At the DFT-PBEsol level, CsK2In2I5 (C2/m) shows a mean electronic dielectric constant ε∞ of 4.285 and an orientationally averaged refractive index in the long-wavelength limit of 2.070. According to r²SCAN+D3(BJ)-ATM, In5P2As2Sb (Cm) (+1.6% uniaxial strain along [100]) (remark: doubtful: the gap is so narrow that the bands may be crossed or inverted) has a theoretical Eg^dir of 0.131 eV. According to DFT-PBEsol, ScTaO4 (Pnc2) has a volume of 12 Å^3/atom. According to DFT (r2SCAN), cubic intermetallic Ru3Rh (Pm-3m) has a crystal density of 12.38 g/cm³, an average nearest-neighbor distance of 2.680 Å, a unit cell dimension a of 3.791 Å, an average distance d_avg from Rh to the 12 nearest atoms of 2.680 Å and an average distance d_avg from Ru to the 12 nearest atoms of 2.680 Å. According to PBEsol+D3, monoclinic NO2 (P = 2 GPa) (remark: without LO-TO splitting) has a maximum zone-center phonon frequency (no LO-TO splitting) of 1775 1/cm. When NO2 (Im-3) at ambient pressure is measured, the highest zone-centre phonon is 1724 cm⁻¹ (Raman). At the DFT-PBEsol level, tetragonal intermetallic TiIrAgAl6 (P4mm) shows a formation enthalpy of -0.2 eV per atom. At the DFT-PBEsol level, tetragonal PbBeGe2P4 (I-4) (remark: without LO-TO splitting) shows a maximum zone-center phonon frequency (no LO-TO splitting) of 496 1/cm. According to WC, In4Sn2TeS (I-4) (remark: doubtful: it includes the strain energy of another functional's geometry) has a formation enthalpy of -0.1 eV per atom. At the hybrid DFT (HSE06) level, triclinic Mg2AsP7 (P1) (-1% (001) biaxial strain) shows a volume of 20 Å^3/atom. At the DFT (r2SCAN) level, HfRh3 (R-3m) shows a density of states within about 0.4 eV of the Fermi energy of 0.842 states/eV per atom and a highest phonon frequency at q = 0 for the cell used in the calculation of 231.7 1/cm. At the DFT (r2SCAN) level, orthorhombic Sn2OFBr (Cmme) shows a hole effective mass mh* harmonically averaged over directions of 1.507 m_e. According to DFT (r2SCAN), Ta3Ru (Pm-3n) has a density of states within about 0.2 eV of the Fermi energy of 0.602 states/eV per atom.